Calculated properties

| compound | symmetry | case | method | remark | magnetic moment [μB per atom] | experiment |
|---|---|---|---|---|---|---|
| AlB2-type HoB2 | - | biaxially strained by +2% in the (0001) plane, cell otherwise fixed | PBE+U | - | 1.35 | unstrained HoB2 (P6/mmm): saturation moment per atom = 3.003 μB (single crystal, 2 K, SQUID magnetization at 5 T along the easy axis) |
| TaCoAl2 | No. 69 | - | PBEsol | - | 0.00 | - |
| Fe5Pt3Ni2 | No. 123 | biaxially strained by -4.5% in the (100) plane, cell otherwise fixed | PBEsol | - | 1.53 | - |
| Mn2SeTe | No. 187 | -0.5% (11-20) biaxial strain | PBE | - | 0.00 | - |
| Fe2Bi2Pb4O13 | Imm2 | - | PBE+U | - | 0.39 | - |
| Cr3Au9B5 | No. 38 | - | PBE | - | 0.11 | - |
| MnFeNi | No. 8 | uniaxial strain ε = +0.75% along [010] | PBE | - | 0.00 | - |
| Ni3TeO6 | No. 146 | biaxially strained by -3% in the (0001) plane, cell otherwise fixed | PBEsol | - | 0.20 | - |
| L12 Ni3Fe | Pm-3m | -0.5% uniaxial strain along [001] | PBE | - | 1.17 | unstrained Fe0.25Ni0.75 (Pm-3m): saturation moment per atom = 1.22 μB (single crystal, 300 K, atomically ordered, volume magnetization) |
| TaNbMo2Ir4Si4 | Pm | -2.4% biaxial strain in the (001) plane | PBEsol | - | 0.00 | - |
| L10 PtMn | - | +1% (110) biaxial strain | optB88-vdW | not the ground state | 2.18 | - |
| VC | No. 225 | fixed TaC cell | vdW-DF-cx | - | 0.00 | - |